Simulation summary

Q: What does r²SCAN+rVV10 give for the (0001) Y<sub>2</sub>HgSe<sub>4</sub> surface [#164]?
A: The surface energy is 0.39 J/m².

Q: What does r²SCAN+rVV10 give for the (001) Y<sub>2</sub>HgS<sub>4</sub> surface [#2]?
A: The ionization potential is 6.52 eV.

Q: What does PBE give for PdCu<sub>7</sub> [#225]?
A: The net magnetic moment is 0.00 μB per atom.

Task: estimate the VASP (PBEsol) result for GaAs:Mg ([Mg] = 10^17.4 cm⁻³, growth temperature 600 °C, anion share 0.5).
Answer: log10 of the holes per cm³ 17.37 and supersaturation -0.389 eV

Task: estimate the r²SCAN+U, scaled to measurement result for Ca2SiB2O7 [P-421m].
Answer: energy of Mn²⁺'s emission from r2SCAN+U 2.06 eV

Task: estimate the DFT code (PBEsol) result for SiO2: α-quartz with 1 C and 3 N added, and 2 O removed, structure a17766.
Answer: energy from the start -2.56 eV

Task: estimate the r2SCAN result for CoMnFe<sub>2</sub>N<sub>4</sub> [#121].
Answer: formation energy -0.15 eV per atom

Q: What does r2SCAN give for LiLu<sub>2</sub>Os [#225]?
A: The net magnetic moment is 0.00 μB per atom.

Q: What does r²SCAN+rVV10 give for the (0001) KSnP surface [#186] (remark: may be polar)?
A: The surface energy is 0.58 J/m².

Task: estimate the r2SCAN result for the (110) LiAl<sub>2</sub>PN<sub>4</sub> surface [#121].
Answer: surface energy 2.39 J/m²

Q: What does r2SCAN give for SmZnPO [#166] (remark: 4f moments left out)?
A: The net magnetic moment is 0.00 μB per atom.

Task: estimate the r²SCAN+rVV10 result for the (010) LiPaO<sub>3</sub> surface [#63].
Answer: surface energy 0.56 J/m²

Task: estimate the r2SCAN result for SrPa<sub>2</sub>Ir<sub>3</sub> [#63].
Answer: net magnetic moment 0.00 μB per atom

Q: What does r2SCAN give for BrNaO3 [P213]?
A: The density is 3.38 g/cm³, the energy above competing phases is 127 meV/atom and the cohesive energy is 2.80 eV/atom.
In the lab, it shows a density of 3.339 g/cm³ (cubic, X-ray density).

Task: estimate the r2SCAN result for ReGa [P3m1].
Answer: formation energy 0.07 eV per atom

Task: estimate the r2SCAN result for LaPtAgSn<sub>2</sub> [#129].
Answer: density 9.57 g/cm³, energy above competing phases -14 meV/atom, cohesive energy 4.58 eV/atom and states at Fermi level 0.35 per eV per atom

Q: What does r2SCAN give for the (110) CsCl-type ZrNi surface (no spin)?
A: The work function is 3.67 eV.

Task: estimate the r2SCAN result for monazite-type BiPO4 [P21/c].
Answer: volume 12.4 Å³ per atom
Experiment gives BiPO4 (P21/m) a volume of 13.44 Å³/atom (diffraction).

Q: What does GW (G0W0@r²SCAN) give for Bi<sub>2</sub>O<sub>2</sub>S [#58] (start: r²SCAN)?
A: The theoretical band gap is 1.66 eV.

Task: estimate the vdW-DF-cx result for 1T-TiS<sub>2</sub>.
Answer: net magnetic moment 0.00 μB per atom

Task: estimate the r2SCAN result for CsPdSi [#12].
Answer: volume 39.6 Å³ per atom

Q: What does r2SCAN give for the (101) surface of ZnAl8As9 [I-4m2]?
A: The surface energy is 0.99 J/m².

Task: estimate the HSE06 defect energies in mass action result for 4H-SiC, doped with 10^17 cm⁻³ Al, grown at 1500 °C with anion share 1 (remark: an upper limit).
Answer: log10 of the compensating charge per cm³ 12

Q: What does r2SCAN give for YPt<sub>6</sub>B<sub>2</sub> [#166]?
A: The volume is 15.3 Å³ per atom.